Computed values

1. Fe₅As (space group #65): PBEsol formation energy -0.03 eV/atom
2. KOsF6 (space group R-3m): r2SCAN magnetic moment 0.38 μB/atom
3. ScCuIn (space group #194): r2SCAN resistivity times mean free path, ρλ (in the basal plane) 14.51 10⁻¹⁶ Ω m², resistivity times mean free path, ρλ (along c) 6.992 10⁻¹⁶ Ω m², Poisson's ratio (Hill average) 0.277, longitudinal speed of sound in a polycrystal 4.761 km/s, transverse speed of sound in a polycrystal 2.646 km/s, elastic Debye temperature 330.6 K
4. CsCl-type CoFe, +2.4% biaxial strain in the (110) plane, other dimensions held: MACE-MPA-0 (machine-learned potential) (remark: without LO-TO splitting) highest zone-center phonon 218 cm-1
5. Hf₃NbCN₃ (space group #156): PET-OMat-S (machine-learned potential) bulk modulus 245 GPa
6. Hf₂VPd₂ (space group #139): MACE-MPA-0 (machine-learned potential) volume 17.4 Å³/atom
7. CuCd₂AlS₄ (space group #82): r²SCAN+D4 static dielectric constant 8.8
8. Ruddlesden–Popper Sr₄Ti₃O₁₀, -1% biaxial strain in the (001) plane: AM05 theoretical band gap 1.82 eV [experimental value: Sr4Ti3O10 (I4/mmm): band gap = 3.39 eV (film, 49.3 nm, in the basal plane, ellipsometry and reflectivity)]
9. AgCuIn₂ (space group #38): PET-OMat-S (machine-learned potential) shear modulus (Hill average) 15.86 GPa, Young's modulus (Hill average) 43.80 GPa, Poisson's ratio (Hill average) 0.381, longitudinal speed of sound in a polycrystal 3.148 km/s, transverse speed of sound in a polycrystal 1.382 km/s, elastic Debye temperature 171.0 K
10. FeOsC₈O₈ (space group #12): r2SCAN (remark: doubtful: it includes the strain energy of another functional's geometry) formation energy -0.68 eV/atom
11. Pt₆Te₃Se (space group #146): MACE-MPA-0 (machine-learned potential) (remark: without LO-TO splitting) highest zone-center phonon 159 cm-1
12. Cu₃Co (space group #47): PBEsol bulk modulus 182 GPa
13. TaNbPd₂ (space group #123): TPSS density of states within about 0.2 eV of the Fermi level 0.784 states/eV per atom
14. Hf₂ZrAgN (space group #123): r²SCAN+SOC formation energy -0.79 eV/atom
15. Pd₂In₃ (space group #164), -0.8% biaxial strain in the (0001) plane: HSE06 lowest optical phonon at the zone centre (negative if imaginary) 90.26 cm⁻¹
16. TiNb₂Sn (space group #131): BEEF-vdW volume 18.6 Å³/atom
17. Al₂ScSn (space group #123), on the lattice of Mg2ScSn: r2SCAN resistivity from phonons at 300 K (in the basal plane) 25.17 μΩ cm, resistivity from phonons at 300 K (along c) 21.00 μΩ cm, electron-phonon coupling constant λ 0.837, electrons' mean free path at 300 K 4.974 nm
18. PNO₂F₆ (space group #12), at 3 GPa: HSE06+D3 theoretical smallest direct gap 6.024 eV
19. Sn₂S₂SeTe (space group #156): r²SCAN+rVV10 (remark: doubtful: it includes the strain energy of another functional's geometry) formation energy -0.37 eV/atom
20. LiGaSeS (space group #24), -1.5% biaxial strain in the (001) plane: HSE06 (remark: without LO-TO splitting) highest zone-center phonon 372 cm-1
21. RbKAg₂Te₂ (space group #12): PET-OMAD-S (machine-learned potential) volume 32.2 Å³/atom
22. SnSi₃ (space group #51): rSCAN density of states within about 0.2 eV of the Fermi level 0.088 states/eV per atom
23. Y₅ScSe₃S₃ (space group #8): PET-OMat-S (machine-learned potential) formation energy -1.88 eV/atom
24. In₂Al₂PAs₃ (space group #8): HSE06 theoretical smallest direct gap 1.656 eV